A (010) slab of In2Al2AsSb3 in P1, triclinic (4.4 Å film) was studied in HSE12s, where its ionization potential equals 5.46 eV. A (100) slab of TaFePt2 in I4/mmm, tetragonal (3.8 Å film) was studied in GGA-PBEsol, where its net spin moment equals 0.57 Bohr magnetons per atom. Within PET-OMat-S (machine-learned potential), a (11-20) slab of Ba4IrCuZn2 in P-6m2, hexagonal (11.1 Å film) is found to have a surface energy σ of 0.38 J/m². A (001) slab of SrHN in Cmcm, orthorhombic (16.3 Å film) was studied in DFT-LDA, where its conduction band minimum below the vacuum level equals 1.80 eV. A Pb substitutional on Sn (Pb_Sn) in KSn2I5 in Fmmm, orthorhombic (1 in 8) was studied in SCAN (remark: doubtful: it includes the strain energy of another functional's geometry), where its energy of substitution equals -0.66 eV. Within r2SCAN+SOC, the (100) surface of TaMo6 in I4/mmm (7.9 Å film) is found to have a vacuum work function of 3.92 eV. Within r²SCAN, the (10-11) surface of Ta6Al7 in R-3m (13.1 Å film) is found to have a near-Fermi-level density of states (DOS, window half-width ≈ 0.2 eV) of 0.601 states/eV per atom. A (001) film of Fe2Pd8Au (about 12 Å thick (on the ordered crystal's own axes), with Ni for the outermost Pd) was studied in GGA-PBEsol, where its calculated VBM–CBM gap equals 0.00 eV. Within DFT-LDA, Ca2LaYGa4Si2Ge2 in C2/m, monoclinic is found to have a near-Fermi-level density of states (DOS, window half-width ≈ 0.4 eV) of 0.356 states/eV per atom. Within r2SCAN+rVV10+SOC, a Sb substitutional on Te (Sb_Te) (site 2 of 8) in ordered Mg0.125Cd0.875Te in R3m, rhombohedral (1 in 24) (remark: doubtful: it includes the strain energy of another functional's geometry) is found to have an energy of substitution of 1.67 eV. Experimentally, undoped Ca3SiO (Imma) has a band gap of 0.87 eV (powder, diffuse reflectance). S substituting for O in Ca3SiO in Imma (25% S) was studied in HSE, where its calculated widest gap in the density of states around E_F equals 1.093 eV and its calculated HOMO-LUMO energy gap ΔE_HL equals 1.093 eV. A neutral Pd vacancy (11-fold site) in ScPd5S in P4/mmm (28-atom cell) was studied in GGA-PBEsol, where its near-Fermi-level density of states (DOS, window half-width ≈ 0.4 eV) equals 0.411 states/eV per atom.